DFT results

crystal	symmetry	method	volume [A^3/atom]	measured
NiAs-type ZrTe	P63/mmc	PET-OMAD-S (machine-learned potential)	23.3	volume 22.75 Å³/atom (diffraction)
zincblende SiGe	-	DFT (r2SCAN)	21.3	-
trigonal Cd8 S1 Se3 Te4	#156	DFT (PBEsol)	30.8	-
rhombohedral calcium nitride fluoride (Ca2NF)	#166	SevenNet-0 (machine-learned potential)	15.9	-